Computed values

DFT-LDA run on TaWN2 (P-6m2) finished: atomic volume = 10 Å³/atom
DFT-LDA run on Ta2SrNaO6 (Cmmm, No. 65), +2% (001) biaxial strain finished: unit-cell parameter a = 7.992 angstrom, lattice parameter b = 8.016 angstrom, lattice constant c = 3.950 angstrom, density = 7.460 g/cm3, mean nearest-neighbor separation = 2.138 angstrom, d_min(O–first shell) = 1.975 angstrom
DFT (PBE) run on CoPtO2 (R-3m, No. 166), uniaxially strained by +3% along [0001], zero transverse strain finished: average band velocity magnitude at EF = 5.165 10⁵ m/s
DFT (PBE) run on AlScLa2O6 (P4/mmm, No. 123), constrained to the La2GaAlO6 lattice finished: calculated electronic band gap = 3.0 eV
DFT (PBEsol) run on W3TaC2 (P63/mmc, No. 194), -0.75% (10-10) biaxial strain finished: average DOS within approximately ±0.4 eV of the Fermi level = 0.668 states/eV per atom, strain energy Es = 2.265 meV atom⁻¹, average in-plane stress (tensile positive) = -3.198 GPa
DFT (PBEsol) run on TiZr3N2 (Pm, No. 6), -2.4% (010) biaxial strain finished: calculated electronic band gap = 0.0 eV
PET-MAD-S 1.6 (machine-learned potential) run on WTa3C4 (R-3m, No. 166), [0001] axis strained uniaxially by +1% finished: strain energy Es = 0.840 meV atom⁻¹, applied uniaxial stress (σ > 0 for tension) = 2.543 GPa
r2SCAN meta-GGA run on simple cubic Se (Pm-3m, No. 221), at 4.5 gigapascals (remark: doubtful: it includes the strain energy of another functional's geometry) finished: ΔH relative to C2/m = 9.80 meV atom⁻¹
DFT-LDA run on Ge2PbC3 (P3m1, No. 156), [0001] axis strained uniaxially by -1.5% finished: average DOS within approximately ±0.2 eV of the Fermi level = 0.044 states/eV per atom, strain energy Es = 3.215 meV atom⁻¹, applied uniaxial stress (σ > 0 for tension) = -5.315 GPa
PET-OMat-S (machine-learned potential) run on AlCu2Co (R3m, No. 160) finished: elastic modulus C44 = 52.24 GPa, ν_VRH = 0.334, aggregate compressional wave velocity VP = 5.298 km s⁻¹, aggregate shear-wave velocity VS = 2.646 km s⁻¹, ΘD (elastic) = 383.3 K
SevenNet-0 (machine-learned potential) run on RuLaSi (P4/nmm, No. 129), -3% (001) biaxial strain finished: atomic volume = 21 Å³/atom; vs experiment: unstrained RuLaSi (P4/nmm): volume = 20.92 Å³/atom (diffraction)
DFT (PBE) run on V2CrB (Pnma) finished: unit-cell parameter a = 5.313 angstrom, lattice parameter b = 7.049 angstrom, lattice constant c = 4.692 angstrom
DFT (PBE) run on cubic perovskite AlLaO3, -1% (001) biaxial strain finished: density = 6.491 g/cm3, mean nearest-neighbor separation = 2.050 angstrom, d_min(Al–first shell) = 1.887 angstrom, longest Al–neighbour distance in the first coordination sphere = 1.921 angstrom, lattice strain perpendicular to the (001) planes = 0.766 %; vs experiment: unstrained AlLaO3 (rhombohedral perovskite, R-3c): density = 6.51 g/cm³
revPBE run on Mn2Ir3Cu3 (P-4m2), at 15 GPa finished: calculated electronic band gap = 0.0 eV
DFT-LDA run on Co6ZrGe3Si3 (P-6m2, No. 187), (0001)-plane biaxial strain: +2.4%, cell clamped out of plane (remark: doubtful: the average over energy may be far from the value at the Fermi level itself, and can even change the other way) finished: average DOS within approximately ±0.4 eV of the Fermi level = 0.741 states/eV per atom
DFT (PBE) run on zincblende GaP (F-43m, No. 216) finished: atomic volume = 21 Å³/atom; vs experiment: volume = 20.24 Å³/atom (diffraction)
DFT (PBE) run on SnZrS4, freestanding sheet finished: conduction band minimum below the vacuum level = 6.3 eV
DFT (PBE) run on Ag3Fe (Pm-3m, No. 221), constrained to the AlAg3 lattice finished: mean nearest-neighbor separation = 2.894 angstrom, average nearest-neighbor distance at the 12-coordinate Fe site = 2.894 angstrom
SevenNet-0 (machine-learned potential) run on TiRuPb2O6 (I4/m, No. 87) finished: lowest zone-centre optic mode frequency (negative when imaginary) = -64.45 1/cm
DFT (PBEsol) run on 2H-InCuO2 (P63/mmc, No. 194), -0.8% (11-20) biaxial strain finished: unit-cell parameter a = 3.298 angstrom, lattice constant c = 11.45 angstrom, density = 6.429 g/cm3, mean nearest-neighbor separation = 1.904 angstrom, d_min(In–first shell) = 2.171 angstrom, longest In–neighbour distance in the first coordination sphere = 2.184 angstrom
DFT (PBE) run on Si2CGe (R3m, No. 160), [11-20] axis strained uniaxially by +1.5% finished: atomic volume = 16 Å³/atom
MACE-MPA-0 (machine-learned potential) run on Ni2CoRuGe4 (Pm, No. 6) (remark: without LO-TO splitting) finished: maximum zone-center phonon frequency (no LO-TO splitting) = 260 1/cm
DFT (PBEsol) run on Li2TaNbSe6 (R3) finished: formation energy per atom = -0.8 eV atom⁻¹
PBE+D3(BJ) run on vacancy-ordered double perovskite PbCs2Cl6 (Fm-3m, No. 225) finished: electron band mass = 0.62 m_e